Calculated properties

Formula; Space group; Case; Method; Remark; Result; expt.
NbRuPdCu; Pmmm; -; PBEsol+DMFT; -; "largest lasting magnetic moment of any d shell in the paramagnetic regime 0.096 μ_B; largest unscreened (instantaneous) d-shell local moment 1.723 μ_B; effective mass enhancement 1.099"; -
NiAs-type niobium(II) sulfide; -; -; vdW-DF-cx; -; "density of electronic states g(E) within roughly 0.2 eV on either side of the Fermi level 0.680 states/eV per atom; average Fermi velocity 5.297 10⁵ m/s"; -
Zn₄CuGaAs; No. 123; -; HSE06 hybrid DFT; without LO-TO splitting; highest optical phonon frequency at Γ 173 1/cm; -
Cd₅SeTe₄; No. 160; in the unit cell of Hg₅SeTe₄; HSE06 hybrid DFT; -; calculated E_g^dir 1.215 eV; unstrained Cd5SeTe4 (alloy, F-43m): band gap 1.43 eV (photoluminescence)
Co₂NiZnN; No. 123; -; r2SCAN meta-GGA; -; "unit-cell parameter a 3.730 Å; c lattice constant 3.740 Å; density 8.171 g/cc; average distance from each atom to its closest neighbor 2.020 Å"; -
AcCuTeO₆; No. 149; +2.4% shear deformation between [112̄0] and [0001]; r2SCAN meta-GGA; without LO-TO splitting; highest optical phonon frequency at Γ 711 1/cm; -
gallium orthoniobate; No. 63; -; DFT (PBEsol); -; "S-wave velocity of the polycrystalline material 2.965 km s⁻¹; θ_D from the mean sound velocity 423.7 K"; -
KHI₂; No. 140; ε_biax = +3% in the (001) plane, all other strains zero; r2SCAN meta-GGA; -; calculated E_g^dir 4.375 eV; -
WCu₅; No. 12; -; EAM (force field); without LO-TO splitting; highest optical phonon frequency at Γ 255 1/cm; -
IrGa2; Immm; -; r2SCAN-L; -; V/N 14.5 A^3/atom; IrGa2 (Cmcm): volume 15.32 Å³/atom (diffraction)
PbC2Si5; Cm; -; r2SCAN meta-GGA; -; average nearest-neighbor distance at the 4-coordinate C site 1.970 Å; -
BaSrZn; P4/mmm; -; DFT-LDA; -; density of electronic states g(E) within roughly 0.2 eV on either side of the Fermi level 0.876 states/eV per atom; -
NbMoCN; P-6m2; -; HSE12s; -; calculated band gap E_g 0.00 eV; -
Rh₂PdAuNi₄Ge₄; No. 107; -; HSE06 hybrid DFT; -; V/N 13.3 A^3/atom; -
BiSb₃S₄TeSe; No. 8; -; DFT-LDA; -; calculated band gap E_g 0.59 eV; -
HfCu; No. 51; in the unit cell of HfPd; WC; -; "density of electronic states g(E) within roughly 0.2 eV on either side of the Fermi level 1.248 states/eV per atom; average Fermi velocity 2.331 10⁵ m/s"; -
IrCd₂; No. 225; -; MACE-MPA-0 (machine-learned potential); -; "longitudinal acoustic velocity (polycrystalline average) 3.426 km s⁻¹; S-wave velocity of the polycrystalline material 1.461 km s⁻¹; θ_D from the mean sound velocity 175.4 K"; -
Zn₆S₅Se; No. 21; -; HSE06 hybrid DFT; -; calculated band gap E_g 3.17 eV; -
TiSi3C4; P3m1; +0.8% uniaxial strain along [1-100]; r2SCAN meta-GGA; -; V/N 11.1 A^3/atom; -
Ga₃P₂As; No. 156; -; DFT (PBEsol); -; calculated band gap E_g 1.17 eV; -
FeCoSn₄; No. 97; -; r2SCAN meta-GGA; -; "density of electronic states g(E) within roughly 0.4 eV on either side of the Fermi level 0.530 states/eV per atom; spin polarization near E_F -22.79 %; Γ-point frequency of the computational cell's topmost phonon branch 198.6 1/cm; maximum atom-resolved spin moment 2.479 μ_B; mixing energy relative to FeSn₂ and CoSn₂ in the I4/mcm structure 9.605 meV atom⁻¹"; -
In₃BP₄; No. 25; -; HSE06 hybrid DFT; -; E_f -0.15 eV per atom; -
Hf₄RuAl; No. 97; -; DFT (PBEsol); -; lowest zone-center optical phonon frequency (negative if imaginary) 10.05 1/cm; -
Hg₂OS; No. 8; -; r2SCAN0; -; calculated band gap E_g 0.77 eV; -